At the a learned potential, on a structure that the potential relaxed and DFT didn't level, SrPtH₃ [I4/mmm, No. 139] shows a MLIP-relaxed volume (no DFT relaxation) of 11.45 A^3/atom, an E_f (MLIP energy and geometry, not DFT-relaxed) of -0.534 eV per atom and a ΔE_MLIP vs. competing phases (MLIP-relaxed, not DFT-relaxed) of 57 meV atom⁻¹.

At the a learned potential, on a structure that the potential relaxed and DFT didn't level, strontium arsenide (Sr₃As₂) [R3̄c, No. 167] shows a MLIP-relaxed volume (no DFT relaxation) of 36.45 A^3/atom, an E_f (MLIP energy and geometry, not DFT-relaxed) of -1.248 eV per atom and a ΔE_MLIP vs. competing phases (MLIP-relaxed, not DFT-relaxed) of 53 meV atom⁻¹. As measured, Sr3As2 (phase not stated) has a formation enthalpy of -147.3 kcal/mol, or -1.278 eV/atom (298 K).

At the a learned potential, on a structure that the potential relaxed and DFT didn't level, SrPtTe [P6₃/mmc, No. 194] shows a MLIP-relaxed volume (no DFT relaxation) of 25.55 A^3/atom, an E_f (MLIP energy and geometry, not DFT-relaxed) of -1.149 eV per atom and a ΔE_MLIP vs. competing phases (MLIP-relaxed, not DFT-relaxed) of 199 meV atom⁻¹.

According to a learned potential, on a structure that the potential relaxed and DFT didn't, Ti5Ga2P [I4/mcm] has a MLIP-relaxed volume (no DFT relaxation) of 15.45 A^3/atom, an E_f (MLIP energy and geometry, not DFT-relaxed) of -0.645 eV per atom and a ΔE_MLIP vs. competing phases (MLIP-relaxed, not DFT-relaxed) of 57 meV atom⁻¹.

According to a learned potential, on a structure that the potential relaxed and DFT didn't, KHf₁₀Ta₁₀Te₁₀ [I4/m, No. 87] has a MLIP-relaxed volume (no DFT relaxation) of 25.66 A^3/atom, an E_f (MLIP energy and geometry, not DFT-relaxed) of -0.531 eV per atom and a ΔE_MLIP vs. competing phases (MLIP-relaxed, not DFT-relaxed) of 67 meV atom⁻¹.

At the a learned potential, on a structure that the potential relaxed and DFT didn't level, CuPdSbSe₃ [P2₁2₁2₁, No. 19] shows a MLIP-relaxed volume (no DFT relaxation) of 22.01 A^3/atom, an E_f (MLIP energy and geometry, not DFT-relaxed) of -0.339 eV per atom and a ΔE_MLIP vs. competing phases (MLIP-relaxed, not DFT-relaxed) of -5 meV atom⁻¹.

According to a learned potential, on a structure that the potential relaxed and DFT didn't, Li₂WS₄ [I4̄2m, No. 121] has a MLIP-relaxed volume (no DFT relaxation) of 23.95 A^3/atom, an E_f (MLIP energy and geometry, not DFT-relaxed) of -0.889 eV per atom and a ΔE_MLIP vs. competing phases (MLIP-relaxed, not DFT-relaxed) of 160 meV atom⁻¹.

According to a learned potential, on a structure that the potential relaxed and DFT didn't, TaMo₄C [C2/m, No. 12] has a MLIP-relaxed volume (no DFT relaxation) of 14.21 A^3/atom, an E_f (MLIP energy and geometry, not DFT-relaxed) of -0.009 eV per atom and a ΔE_MLIP vs. competing phases (MLIP-relaxed, not DFT-relaxed) of 236 meV atom⁻¹.

At the a learned potential, on a structure that the potential relaxed and DFT didn't level, MgMn3P2 [P4/nmm] shows a MLIP-relaxed volume (no DFT relaxation) of 13.82 A^3/atom, an E_f (MLIP energy and geometry, not DFT-relaxed) of -0.491 eV per atom and a ΔE_MLIP vs. competing phases (MLIP-relaxed, not DFT-relaxed) of 95 meV atom⁻¹.

At the a learned potential, on a structure that the potential relaxed and DFT didn't level, TcCoB₄ [Pmn2₁, No. 31] shows a MLIP-relaxed volume (no DFT relaxation) of 8.14 A^3/atom, an E_f (MLIP energy and geometry, not DFT-relaxed) of -0.124 eV per atom and a ΔE_MLIP vs. competing phases (MLIP-relaxed, not DFT-relaxed) of 213 meV atom⁻¹.

According to a learned potential, on a structure that the potential relaxed and DFT didn't, Li₅MgSbTe₂ [Imm2, No. 44] has a MLIP-relaxed volume (no DFT relaxation) of 23.13 A^3/atom, an E_f (MLIP energy and geometry, not DFT-relaxed) of -1.011 eV per atom and a ΔE_MLIP vs. competing phases (MLIP-relaxed, not DFT-relaxed) of 29 meV atom⁻¹.

At the a learned potential, on a structure that the potential relaxed and DFT didn't level, Ni₅Pd₃₀B₄ [I4/m, No. 87] shows a MLIP-relaxed volume (no DFT relaxation) of 13.48 A^3/atom, an E_f (MLIP energy and geometry, not DFT-relaxed) of -0.142 eV per atom and a ΔE_MLIP vs. competing phases (MLIP-relaxed, not DFT-relaxed) of 14 meV atom⁻¹.

At the a learned potential, on a structure that the potential relaxed and DFT didn't level, NiH₁₀CO₈ [P1, No. 1] shows a MLIP-relaxed volume (no DFT relaxation) of 8.40 A^3/atom, an E_f (MLIP energy and geometry, not DFT-relaxed) of -1.173 eV per atom and a ΔE_MLIP vs. competing phases (MLIP-relaxed, not DFT-relaxed) of 47 meV atom⁻¹.

According to a learned potential, on a structure that the potential relaxed and DFT didn't, BaCaBO3F [Pnma] has a MLIP-relaxed volume (no DFT relaxation) of 15.20 A^3/atom, an E_f (MLIP energy and geometry, not DFT-relaxed) of -3.340 eV per atom and a ΔE_MLIP vs. competing phases (MLIP-relaxed, not DFT-relaxed) of 103 meV atom⁻¹.

At the a learned potential, on a structure that the potential relaxed and DFT didn't level, ScNi₂Al₂Si [Cmmm, No. 65] shows a MLIP-relaxed volume (no DFT relaxation) of 14.43 A^3/atom, an E_f (MLIP energy and geometry, not DFT-relaxed) of -0.643 eV per atom and a ΔE_MLIP vs. competing phases (MLIP-relaxed, not DFT-relaxed) of 94 meV atom⁻¹.

At the a learned potential, on a structure that the potential relaxed and DFT didn't level, Pt3AlO2 [P-3m1] shows a MLIP-relaxed volume (no DFT relaxation) of 11.94 A^3/atom, an E_f (MLIP energy and geometry, not DFT-relaxed) of -1.459 eV per atom and a ΔE_MLIP vs. competing phases (MLIP-relaxed, not DFT-relaxed) of 71 meV atom⁻¹.

According to a learned potential, on a structure that the potential relaxed and DFT didn't, Co₄Zn [I4/m, No. 87] has a MLIP-relaxed volume (no DFT relaxation) of 11.27 A^3/atom, an E_f (MLIP energy and geometry, not DFT-relaxed) of 0.015 eV per atom and a ΔE_MLIP vs. competing phases (MLIP-relaxed, not DFT-relaxed) of 48 meV atom⁻¹.

At the a learned potential, on a structure that the potential relaxed and DFT didn't level, SrGe₂As₂ [R3̄m, No. 166] shows a MLIP-relaxed volume (no DFT relaxation) of 23.50 A^3/atom, an E_f (MLIP energy and geometry, not DFT-relaxed) of -0.459 eV per atom and a ΔE_MLIP vs. competing phases (MLIP-relaxed, not DFT-relaxed) of 110 meV atom⁻¹.

At the a learned potential, on a structure that the potential relaxed and DFT didn't level, bismuth niobate (BiNbO₄) [Pmmn, No. 59] shows a MLIP-relaxed volume (no DFT relaxation) of 14.53 A^3/atom, an E_f (MLIP energy and geometry, not DFT-relaxed) of -2.143 eV per atom and a ΔE_MLIP vs. competing phases (MLIP-relaxed, not DFT-relaxed) of 97 meV atom⁻¹. In the lab, BiNbO4 (P-1) shows a volume of 13.55 Å³/atom (diffraction).

At the a learned potential, on a structure that the potential relaxed and DFT didn't level, Sm₂Cu₃O₆ [C2/m, No. 12] shows a MLIP-relaxed volume (no DFT relaxation) of 11.87 A^3/atom, an E_f (MLIP energy and geometry, not DFT-relaxed) of -2.118 eV per atom and a ΔE_MLIP vs. competing phases (MLIP-relaxed, not DFT-relaxed) of 39 meV atom⁻¹.

At the a learned potential, on a structure that the potential relaxed and DFT didn't level, In₂CrTe₆ [P1̄, No. 2] shows a MLIP-relaxed volume (no DFT relaxation) of 31.61 A^3/atom, an E_f (MLIP energy and geometry, not DFT-relaxed) of -0.266 eV per atom and a ΔE_MLIP vs. competing phases (MLIP-relaxed, not DFT-relaxed) of 61 meV atom⁻¹.

At the a learned potential, on a structure that the potential relaxed and DFT didn't level, La₃Ga₂P₂ [P4/nmm, No. 129] shows a MLIP-relaxed volume (no DFT relaxation) of 25.56 A^3/atom, an E_f (MLIP energy and geometry, not DFT-relaxed) of -1.273 eV per atom and a ΔE_MLIP vs. competing phases (MLIP-relaxed, not DFT-relaxed) of 69 meV atom⁻¹.

According to a learned potential, on a structure that the potential relaxed and DFT didn't, KNaAlOsO₆ [F4̄3m, No. 216] has a MLIP-relaxed volume (no DFT relaxation) of 10.71 A^3/atom, an E_f (MLIP energy and geometry, not DFT-relaxed) of -1.835 eV per atom and a ΔE_MLIP vs. competing phases (MLIP-relaxed, not DFT-relaxed) of 114 meV atom⁻¹.

At the a learned potential, on a structure that the potential relaxed and DFT didn't level, Re3GeB4 [P-6m2] shows a MLIP-relaxed volume (no DFT relaxation) of 10.46 A^3/atom, an E_f (MLIP energy and geometry, not DFT-relaxed) of -0.221 eV per atom and a ΔE_MLIP vs. competing phases (MLIP-relaxed, not DFT-relaxed) of 92 meV atom⁻¹.